compound	space group	case	functional	remark	result	lab value
tetragonal Na₂MnCoAs₂	P4̄m2	-	PBEsol	doubtful	electronic density of states near the Fermi level (within about 0.2 eV) 0.661 states/eV per atom; spin polarization near EF -5.40 %; maximum local spin moment 2.344 μ_B	-
trigonal S (sulfur)	P3₂21	pressurized to 3 GPa	revPBE+D3	-	V/N 20 Å³ per atom	S (Fddd) at ambient pressure: volume 25.32 Å³/atom (diffraction)
tetragonal PbCaHf₂O₆	I4̄2m	-	r2SCAN	-	ρ 8.749 g/cc; avg. NN distance rNN 2.165 Å; cell parameter a 5.673 Å; unit-cell parameter c 8.259 Å; mean distance between the lead site and the 8 closest atoms 2.744 Å	-
trigonal Pb₂CoSe₂Te	P3m1	-	PBEsol	-	electronic density of states near the Fermi level (within about 0.2 eV) 0.398 states/eV per atom	-
SnZrSe4	I-4	on the lattice of SnGeSe4	RPBE	-	calculated bandgap 1.1 eV	-
zircon-type yttrium phosphate	-	-	LDA	-	calculated lowest direct band-gap energy E_dir 6.009 eV	optical gap 8.55 eV (powder, 7 K, exciton peak in VUV luminescence excitation spectrum)
hexagonal CoFe	P6̄m2	-	r²SCAN+rVV10	doubtful	calculated bandgap 0.0 eV	CoFe (phase not stated): band gap 0 eV (metallic, no gap)
cubic Mn₆FePd	Pm3̄	-	PBE	not the ground state	net magnetic moment μ 0.6 μB/atom	-
monoclinic InSbTe₃	Cm	pressurized to 0.5 GPa	revPBE	doubtful: the gap is so narrow that the bands may be crossed or inverted	calculated bandgap 0.1 eV	-
monoclinic ZrTi₃Mo₄Si₈	C2	-	MACE-MPA-0 (machine-learned potential)	doubtful: it relaxed to a cell whose proportions differ from the given one's by over 8%; without LO-TO splitting	maximum zone-center phonon frequency (no LO-TO splitting) 326 cm⁻¹	-
GaTe	-	sheet, +6% uniaxial strain in its plane, at right angles to a shortest lattice vector, other dimensions held	WC	-	effective mass of electrons 0.11 mₑ	-
α-HGaO₂	Pnma	+1.5% strain along the [010] axis, no transverse cell relaxation	HSE06@PBE	-	calculated bandgap 5.1 eV	HGaO2 (Pnma): band gap 4.9 eV (nanostructure, UV-vis absorption)
Hf2Nb2VC5	R3m	at 1.5 GPa	PBEsol	-	calculated bandgap 0.0 eV	-
orthorhombic VOCl (vanadium(III) oxychloride)	Pmmn	-2.4% equibiaxial strain in (001), other strain components zero	rev-vdW-DF2	-	electronic density of states near the Fermi level (within about 0.2 eV) 0.828 states/eV per atom; spin polarization near EF 100 %; maximum local spin moment 1.865 μ_B; total energy per atom referenced to zero strain 12.42 meV per atom; mean biaxial stress (tension positive) -4.972 GPa	unstrained VOCl (orthorhombic, Pmmn): ordered moment 1.48 μB (for V, 4 K)
KAgCl2	Cm	-	PBEsol	without LO-TO splitting	maximum zone-center phonon frequency (no LO-TO splitting) 216 cm⁻¹	-
alpha-quartz germanium dioxide	P3₂21	-	SevenNet-0 (machine-learned potential)	-	C44 32.28 GPa; VRH Poisson's ratio 0.204; polycrystalline longitudinal sound velocity 4.140 km s⁻¹; isotropic aggregate VS 2.524 km s⁻¹; θD from elastic constants 341.8 K	C44 38.6 GPa (single crystal, Brillouin scattering), longitudinal speed of sound 4.1 km/s (α-quartz, polycrystal), transverse speed of sound 2.55 km/s (α-quartz, polycrystal); GeO2 (amorphous): Poisson's ratio 0.214 (glass), Debye temperature 309 K (low-temperature limit)
LaSc2AlO6	Pmn21	-	HSE06	-	calculated lowest direct band-gap energy E_dir 5.357 eV	-
monoclinic TiGe₂O₆	C2	-	HSE06	-	calculated bandgap 6.0 eV	-
monoclinic TiSiO₄ (titanium orthosilicate)	P2	-	PBEsol	without LO-TO splitting	maximum zone-center phonon frequency (no LO-TO splitting) 1119 cm⁻¹	-
Ba2InNbO6	P4/mmm	-	PBE	-	cell parameter a 4.170 Å; unit-cell parameter c 8.519 Å; ρ 6.484 g/cc; avg. NN distance rNN 2.198 Å; shortest center-to-vertex distance in the In coordination polyhedron 2.085 Å; d_max from In to its first coordination shell 2.325 Å	-
Ba3HfSn2O9	P4/mmm	-0.5% uniaxial strain along [110]	PBEsol	-	cell parameter a 4.131 Å; unit-cell parameter c 12.37 Å; ρ 7.647 g/cc; avg. NN distance rNN 2.231 Å; shortest center-to-vertex distance in the O coordination polyhedron 2.058 Å; d_max from O to its first coordination shell 2.066 Å	-
orthorhombic Hf₂S₃Se	Imm2	-	PBEsol	-	V/N 23 Å³ per atom	-
monoclinic HfSi₂O₆	C2	-	PBE	without LO-TO splitting	maximum zone-center phonon frequency (no LO-TO splitting) 1066 cm⁻¹	-
Bi₂Te₂S	-	ultrathin sheet, uniaxially strained by +3.6% along a shortest lattice vector	RPBE+D3	without LO-TO splitting	maximum zone-center phonon frequency (no LO-TO splitting) 210 cm⁻¹	-
AlN	F-43m	+2.25% biaxial strain in the (111) plane	HSE06@PBE	-	calculated bandgap 4.4 eV	unstrained AlN (zinc blende, F-43m): band gap 5.34 eV (indirect)
HfNb3Si4	Pm	-	PET-MAD-S 1.6 (machine-learned potential)	-	V/N 16 Å³ per atom	-
rhombohedral InSbSeTe₂	R3m	-	LDA	-	formation enthalpy -0.3 eV per atom	-
monoclinic Ag (silver)	C2/m	-2.4% isotropic strain within the (001) plane	WC	-	calculated bandgap 0.0 eV	unstrained Ag (Fm-3m): band gap 0 eV (a metal, no gap)
tetragonal Ti₂CO₂	I4̄m2	+1.2% isotropic strain within the (110) plane	LDA	-	calculated lowest direct band-gap energy E_dir 0.799 eV	-
HfZrNb2O8	Pm	-	MACE-MPA-0 (machine-learned potential)	-	bulk modulus K 150 GPa	-
hexagonal NbMoSe₄	P6̄m2	-	LDA	-	electronic density of states near the Fermi level (within about 0.2 eV) 0.489 states/eV per atom	-
monoclinic WGeSi	Cm	+2% isotropic strain within the (001) plane	PBE	-	V/N 15 Å³ per atom	-